Simulation summary

At the HSEsol level, SrNbNO2 (P4mm) (sheared by +4.5% between the [100] and [001] axes) shows a calculated band gap of 3.0 eV. When unstrained SrNbNO2 (alloy, I4/mcm) is measured, the band gap is 1.9 eV (optical absorption edge).

At the hybrid DFT (HSE06) level, SrTi2C2 (I4/mmm) (on the lattice of SrMn2C2) shows a calculated band gap of 0.0 eV.

At the hybrid DFT (HSE06) level, RbAgAsCl6 (C2) shows a calculated band gap of 0.0 eV.

According to DFT-PBEsol, the Ta-Ru-Cu compound Ta3Ru4Cu (Pmmm) (+1.5% uniaxial deformation along [001]) has a calculated band gap of 0.0 eV.

At the r2SCAN+SOC level, the indium gallium aluminum antimonide InGa3AlSb5 (R3m) shows a calculated band gap of 0.0 eV.

According to OFR2, the Pd-In compound Pd3In (Pm-3m) (+1.5% (111) biaxial strain, out-of-plane dimension fixed) has a calculated band gap of 0.0 eV.

At the OFR2 level, the magnesium tantalum niobium nitride Mg4TaNbN6 (Cm) shows a calculated band gap of 2.8 eV.

According to HSE06+D3(BJ), SOF2 (Pca21) has a calculated band gap of 7.0 eV.

At the DD-RSH-CAM level, the rubidium tin chloride Rb2SnCl6 (P-3m1) shows a calculated band gap of 6.3 eV. In experiments on Rb2SnCl6 (Fm-3m), the optical gap is 4.42 eV (powder, diffuse reflectance).

According to TPSS, the Ni-Al compound Ni2Al (Fd-3m) (cell parameters taken from Ni2In) has a calculated band gap of 0.0 eV.

At the AM05+U level, Yb2O2Se (P-3m1) (remark: 4f levels left out) shows a calculated band gap of 1.4 eV.

According to hybrid DFT (HSE06), MgZn3Se3Te (P3m1) has a calculated band gap of 1.5 eV.

According to DFT (r2SCAN), the Co-Pt-Ni compound Co4PtNi (P6/mmm) has a calculated band gap of 0.0 eV.

According to hybrid DFT (HSE06), the barium calcium gallium oxide BaCa5Ga2O2 (I4/mmm) has a calculated band gap of 0.0 eV.

According to hybrid DFT (HSE06), HfSnSe4 (Cmmm) has a calculated band gap of 0.0 eV.

At the BEEF-vdW level, the potassium calcium zinc fluoride K2CaZnF6 (Fm-3m) shows a calculated band gap of 5.6 eV.

According to PBEsol+D3, MgHgZnCdTe4 (Cm) (-1% biaxial strain in the (010) plane) has a calculated band gap of 0.8 eV.

According to HISS, the Ti-Nb-Fe compound TiNbFe (Imma) has a calculated band gap of 0.0 eV.

At the hybrid DFT (HSE06) level, SrCO3 (R3m) (biaxially strained by -1.5% in the (11-20) plane) shows a calculated band gap of 6.3 eV.

At the hybrid DFT (HSE06) level, the indium gallium sulfide In5GaS8 (I-4) (+2% uniaxial deformation along [110]) shows a calculated band gap of 0.0 eV.

At the rMS-RPBEl level, r-BN (R3m) (biaxially strained by -0.75% in the (0001) plane) shows a calculated band gap of 4.5 eV. Measurements on unstrained BN (3-layer polytype, R3m) find an optical gap of 5.95 eV (8 K, micro-photoluminescence).

At the AM05 level, Hg4Se3S (P-43m) shows a calculated band gap of 0.0 eV.

At the optB86b-vdW level, the hafnium tantalum nitride Hf2TaN2 (R-3m) shows a calculated band gap of 0.0 eV.

According to hybrid DFT (HSE06), Cd2Zn2Se3Te (Pm) has a calculated band gap of 1.6 eV.

According to hybrid DFT (HSE06), AlSiCN (P3m1) (+3% (11-20) biaxial strain, out-of-plane dimension fixed) has a calculated band gap of 4.1 eV.

According to DD-PBE0, KCdCl2Br (P4/mmm) has a calculated band gap of 4.0 eV.

At the AM05 level, the magnesium cadmium oxide Mg3CdO4 (Cmmm) (at 10 GPa) shows a calculated band gap of 2.5 eV.

According to hybrid DFT (HSE06), In2Ga2P3As (R3m) has a calculated band gap of 1.3 eV.

According to HSE12, the Ta-Rh-Pd-Ag compound TaRhPdAg (Pmmm) has a calculated band gap of 0.0 eV.

At the HSE06@PBE level, B3N2P (I-4m2) (+4.5% uniaxial strain along [100], other dimensions held) shows a calculated band gap of 2.0 eV.

According to hybrid DFT (HSE06), Bi3SbS4O4 (Amm2) has a calculated band gap of 0.7 eV.

At the hybrid DFT (HSE06) level, SrPtF (R-3m) shows a calculated band gap of 0.3 eV.